Task: estimate the r2SCAN meta-GGA result for GeSnO4 (C2) (at 7.5 GPa).
Answer: theoretical lowest direct band-gap energy E_dir 2.071 eV

Q: What does r2SCAN meta-GGA give for MoO3 (Cmcm)?
A: The theoretical lowest direct band-gap energy E_dir is 1.218 eV.
Measurements on MoO3 (orthorhombic alpha-MoO3, Pnma) find a smallest direct gap of 3.2 eV (nanostructure, diffuse reflectance spectroscopy).

Q: What does ωB97X give for Cu3AgTiTe4 (I222) (-2.4% biaxial strain in the (001) plane)?
A: The theoretical lowest direct band-gap energy E_dir is 5.678 eV.

Q: What does MVS give for C7H8O2Te (P-1) (+1.5% uniaxial strain along [010])?
A: The theoretical lowest direct band-gap energy E_dir is 2.552 eV.

Task: estimate the SCAN+rVV10 result for C3H12BN (R3m).
Answer: theoretical lowest direct band-gap energy E_dir 7.125 eV

Q: What does r2SCAN meta-GGA give for Mg3HgZnS5 (R3m) (+1.5% biaxial strain in the (11-20) plane, other dimensions held)?
A: The theoretical lowest direct band-gap energy E_dir is 1.534 eV.

Task: estimate the rev-vdW-DF2 result for ScGeSbS4 (R3m) (on the lattice of ScGeSbSe4).
Answer: theoretical lowest direct band-gap energy E_dir 0.457 eV

Q: What does HSE06 hybrid DFT give for Ga6AsP5 (C222)?
A: The theoretical lowest direct band-gap energy E_dir is 2.209 eV.